Computed values

1. MgPb3O4 (I4mm), +0.75% biaxial strain in the (001) plane: HSEsol computed band gap 3.02 eV
2. PdS2 (Pbca), +1.6% biaxial strain in the (010) plane: optB88-vdW density of states within about 0.4 eV of the Fermi level 0.189 states/eV per atom
3. Y3ScIn4Ga4N12 (P3m1): LAK computed smallest direct gap 2.200 eV
4. Li5Cl4Br (R-3m): PET-OMat-S (machine-learned potential) (remark: without LO-TO splitting) highest zone-center phonon 384 cm-1 [measured: LiBr0.2Cl0.8 (alloy, Fm-3m): highest zone-centre phonon = 189 cm⁻¹ (film, 295 K, far-infrared transmission minimum)]
5. rocksalt cesium chloride (Fm-3m): PBEsol static dielectric constant 6.0 [measured: CsCl (phase not stated): static permittivity = 7.2 (single crystal, low frequency)]
6. ScAlO3 (scandium aluminate) (R32): PBE computed smallest direct gap 4.620 eV
7. Ir2TlSi2 (P-3m1): PBEsol (remark: doubtful) lattice constant c 4.830 Å
8. zincblende copper(I) bromide: PBEsol (remark: without LO-TO splitting) highest zone-center phonon 148 cm-1 [measured: highest zone-centre phonon = 138 cm⁻¹ (single crystal, 80 K, Raman)]
9. MnCoCl2Br2 (C2/m): r2SCAN0 (remark: not the ground state) magnetic moment 1.33 μB/atom
10. TiSiC2 (R3m): TPSS (remark: doubtful: it includes the strain energy of another functional's geometry) formation energy -0.17 eV/atom
11. Hf2ZrGeO8 (Amm2): LDA (remark: doubtful: it includes the strain energy of another functional's geometry) formation energy -3.26 eV/atom
12. wurtzite gallium nitride (P63mc), +1% uniaxial strain along [11-20]: Tersoff (force field) (remark: without LO-TO splitting) highest zone-center phonon 784 cm-1 [measured: unstrained GaN (P63mc): highest zone-centre phonon = 692 cm⁻¹ (300 K, inelastic x-ray scattering)]
13. MoPF (P-6m2): LDA magnetic moment 0.10 μB/atom
14. WMo3S4Se4 (P3m1), -1.5% uniaxial strain along [11-20]: PBE+D3(BJ) volume 18.3 Å³/atom
15. Li2AgHF2 (P-3m1), -2.25% biaxial strain in the (0001) plane, other dimensions held: PBE+D3(BJ) energy relative to the unstrained cell 4.562 meV/atom, mean in-plane stress, positive in tension -3.476 GPa
16. Sr3SO6 (Cmcm), at 2 GPa: PBE computed band gap 1.94 eV